## stannite CZGeS in I-42m, no. 121, uniaxially strained by +1% along [001]
PBEsol results
absorption edge at α = 10 μm⁻¹: 1.448 eV
R at 589 nm: 26.86 %
index of refraction n for 589 nm light: 2.958
optical constant k at λ = 589 nm: 0.716
index of refraction n for 193 nm light: 2.397
optical constant k at λ = 193 nm: 2.002
experiment: unstrained Cu2ZnGeS4 (I-4): refractive index 2.65 (at 886 nm, variable-angle spectroscopic ellipsometry)

## Hf6VSb2 in P-62m, no. 189, pressurized to 1.5 GPa
BEEF-vdW results
DOS within ~0.2 eV of EF: 0.793 states/eV per atom

## SrNiO2 in Cmcm, no. 63, in the SrZnO2 lattice
mBEEF results
DOS within ~0.2 eV of EF: 0.286 states/eV per atom
spin polarization around the Fermi energy: -99.11 %
largest on-site spin moment: 1.594 μB

## Lu3O in P6_3/mcm, no. 193
HSE06 results
c33: 153.4 GPa
c44: 51.98 GPa
Poisson's ratio from the Hill-averaged bulk and shear moduli: 0.244
speed of sound (longitudinal, polycrystalline): 3.615 km/s
shear sound speed (polycrystalline): 2.103 km/s
elastic Debye temperature θD: 247.6 K

## ScSeCl in Pmmn, no. 59
r²SCAN results
remark: doubtful: it includes the strain energy of another functional's geometry
formation energy from the elements: -2.19 eV/atom

## YCrPt6 in P4/mmm, no. 123
HSE12s results
DOS within ~0.2 eV of EF: 0.546 states/eV per atom
spin polarization around the Fermi energy: 42.33 %
largest on-site spin moment: 3.466 μB

## BaSb in P-6m2, no. 187
PBEsol results
formation energy from the elements: -0.99 eV/atom

## CaMn2O5 in Pmmn, no. 59, uniaxially strained by +3% along [001]
PBEsol results
V/N: 10.5 Å³ per atom

## SnSi8C in R3m, no. 160, [11-20] axis strained by -2.4%, remaining dimensions unchanged
LDA results
DOS within ~0.2 eV of EF: 0.117 states/eV per atom

## WTiSn2Se8 in C2/m, no. 12
PET-OMAD-S (machine-learned potential) results
Voigt–Reuss–Hill shear modulus: 19.34 GPa
Young's modulus (Voigt–Reuss–Hill average): 48.14 GPa
Poisson's ratio from the Hill-averaged bulk and shear moduli: 0.245
speed of sound (longitudinal, polycrystalline): 3.032 km/s
shear sound speed (polycrystalline): 1.763 km/s
elastic Debye temperature θD: 200.5 K

## SbGaN2 in P-3m1, no. 164, in the AlGaN2 lattice
r²SCAN results
bulk modulus K: 607 GPa

## Ga2AlAs3 in Cm, no. 8
HSE06 results
formation energy from the elements: -0.52 eV/atom

## MnGeTe4 in C2/m, no. 12
r²SCAN+rVV10 results
formation energy from the elements: -0.18 eV/atom

## ScCu2O4 in I4_1/a, no. 88
HSE06 results
total magnetic moment per atom: 0.14 μB/atom

## MgPbSnTe3 in P3m1, no. 156
PBEsol results
remark: doubtful: the gap is so narrow that the bands may be crossed or inverted
theoretical lowest direct band-gap energy E_dir: 0.459 eV

## digallium tetrabromide in Cm, no. 8
r²SCAN+rVV10 results
theoretical VBM–CBM gap: 3.19 eV